Ti4Pt3NiSi8 (Pm) (-2% uniaxial strain along [001]) was studied in DFT-PBE, where its average volume per atom equals 15.3 Å³/atom.
BaCdPF (P4/nmm, tetragonal) (+3% biaxial strain parallel to (001)) was studied in DFT-PBE, where its theoretical lowest direct bandgap equals 0.891 eV.
Within DFT-PBE, InGaAl2O6 (Cm) is found to have a lattice parameter along the a axis of 12.49 Å, a unit-cell edge length b of 3.095 Å, a c-axis length of 5.948 Å, a ρ of 4.964 g/cm³, a ⟨dNN⟩ of 1.866 Å and a lattice parameter β (conventional cell) of 103.2 deg.
Within DFT-PBE, MoCu (P4/mmm, tetragonal) is found to have an average volume per atom of 14.1 Å³/atom.
SnZnO2 (P21/m, monoclinic) was studied in MACE-MPA-0+D3(BJ) (machine-learned potential), where its enthalpy of formation equals -1.38 eV/atom.
Experiment gives unstrained GaAs (F-43m) a highest zone-centre phonon of 268.2 cm⁻¹ (far-infrared ellipsometry). zinc-blende GaAs (F-43m) (+1.5% biaxial strain in the (001) plane) was studied in DFT-r2SCAN (remark: without LO-TO splitting), where its top zone-centre optical mode equals 260 cm^-1.
Within DFT-PBE, Pb2HfTiO6 (P4mm) is found to have an average volume per atom of 13.9 Å³/atom.
pyrochlore Lu2Zr2O7 was studied in PBE0, where its theoretical band gap equals 4.55 eV.
Sr2ZrRuO6 (P4/mmm, tetragonal) was studied in DFT-PBE, where its bulk modulus B equals 158 GPa.
Within MACE-MPA-0 (machine-learned potential), ScPb2TaO6 (Pmm2) (+0.5% biaxial strain in the (001) plane) is found to have an E(ε) − E(0) of 0.485 meV/atom and a mean biaxial stress (tension positive) of 1.088 GPa.
When PbS (Fm-3m) is measured, the volume is 25.86 Å³/atom (120 K, diffraction). Within DFT (LDA), galena (lead monosulfide) (Fm-3m, cubic) is found to have an average volume per atom of 24.5 Å³/atom.
Sr2CrFeO5 (Fmm2, orthorhombic) was studied in DFT-r2SCAN, where its magnetic moment equals 0.00 μ_B/atom.
Cu2GaAlO4 (P-3m1, trigonal) was studied in DFT-PBEsol, where its lowest q = 0 optical phonon frequency ν_opt (minus sign if imaginary) equals 60.99 cm^-1, its average ε∞ equals 5.787, its directionally averaged long-wavelength refractive index equals 2.406 and its birefringence Δn (ne − no) equals -0.319.
A 2D sheet of iron dibromide (biaxial strain ε∥ = +1%) was studied in MACE-MPA-0 (machine-learned potential) (remark: without LO-TO splitting), where its top zone-centre optical mode equals 195 cm^-1.
Within PET-OMat-S (machine-learned potential), VW2CN2 (P3m1, trigonal) is found to have an elastic constant C44 of 163.8 GPa, a ν_VRH of 0.254, a polycrystalline P-wave velocity of 6.918 km s⁻¹, a vt (polycrystal) of 3.974 km s⁻¹ and a Debye temperature (elastic) of 610.7 K.
Within DFT-r2SCAN, In5Sn (R32, rhombohedral) (remark: doubtful: it includes the strain energy of another functional's geometry) is found to have an enthalpy of formation of 0.06 eV/atom.